Computed values

[GW (G₀W₀@PBE)] BeZnS2 in R3m: computed lowest direct band-gap energy E_dir = 4.652 eV
[GGA-PBEsol] Cs2SnGeI6 in P4/m, uniaxially strained by -2% along [100] (remark: doubtful: the gap is so narrow that the bands may be crossed or inverted): computed lowest direct band-gap energy E_dir = 0.137 eV [experimental value: Cs2SnGeI6 (alloy, R3m): band gap 1.5 eV (film, optical absorption)]
[GW (G₀W₀@PBE)] Al4AsP3 in P-43m, (111) biaxial strain, ε = -0.75%: computed lowest direct band-gap energy E_dir = 1.867 eV
[HSE06 hybrid DFT] InB2PAs2 in P3m1, keeping the GaB2PAs2 lattice: computed lowest direct band-gap energy E_dir = 0.959 eV
[GGA-PBE] W2MoO9 in Cmmm, -1% biaxial strain in the (010) plane: computed lowest direct band-gap energy E_dir = 1.023 eV
[GW (G₀W₀@PBE)] Ga3P2As in P3m1: computed lowest direct band-gap energy E_dir = 1.835 eV
[GGA-PBE] ZrTiO4 (zirconium titanate) in I-4m2, (001) biaxial strain, ε = -1%: computed lowest direct band-gap energy E_dir = 2.537 eV [experimental value: unstrained ZrTiO4 (alloy, Pbcn): band gap 3.65 eV (diffuse reflectance at room temperature)]
[HSE06 hybrid DFT] In2GaP3 in P3m1: computed lowest direct band-gap energy E_dir = 1.445 eV
[r2SCAN meta-GGA] CdZnSc4O8 in F-43m, +4.5% shear strain between [110] and [001]: computed lowest direct band-gap energy E_dir = 3.508 eV
[LAK] HfS2 in P63mc: computed lowest direct band-gap energy E_dir = 2.444 eV
[PW91] CsAuSe in Cmcm, uniaxially strained by +1.2% along [100]: computed lowest direct band-gap energy E_dir = 1.847 eV
[GGA-PBEsol] K2NaAsCl6 in Fm-3m: computed lowest direct band-gap energy E_dir = 3.222 eV
[r2SCAN+D4] GaAlO3 in R32: computed lowest direct band-gap energy E_dir = 4.976 eV [experimental value: GaAlO3 (alloy, R-3c): band gap 6.45 eV (film, XPS energy-loss onset)]
[GGA-PBEsol] CdZn4S4Se in R3m: computed lowest direct band-gap energy E_dir = 1.396 eV
[DFT-LDA] SiZrO4 in Cmmm: computed lowest direct band-gap energy E_dir = 1.343 eV
[GW (G₀W₀@PBE)] FeAsCl in Pmn21, at 2.5 GPa: computed lowest direct band-gap energy E_dir = 0.577 eV
[HSE06@PBE] TaNbO5 in Pmn21, (010) plane strained biaxially by +1.5%, remaining dimensions unchanged: computed lowest direct band-gap energy E_dir = 4.586 eV
[optB86b-vdW] Pb2F2ClBr in P4mm, uniaxially strained by +3% along [100], zero transverse strain: computed lowest direct band-gap energy E_dir = 2.919 eV
[GGA-PBEsol] BeCd2Te3 in P3m1: computed lowest direct band-gap energy E_dir = 1.097 eV
[PBE0] GaAlN2 in P3m1: computed lowest direct band-gap energy E_dir = 5.124 eV
[GGA-PBE] Pb2ZrTiO6 (PZT 50/50) in I4mm, (001) biaxial strain, ε = -2%: computed lowest direct band-gap energy E_dir = 2.863 eV
[HSE06@PBE] MgCdS2 in R-3m, at 8 GPa: computed lowest direct band-gap energy E_dir = 2.699 eV
[GGA-PBEsol] Mg3S2Se in P-3m1, (11-20) biaxial strain, ε = -2%: computed lowest direct band-gap energy E_dir = 3.061 eV
[HSE06@PBE] HfZrSe4 in P-3m1, (0001) biaxial strain, ε = +1.5%: computed lowest direct band-gap energy E_dir = 1.890 eV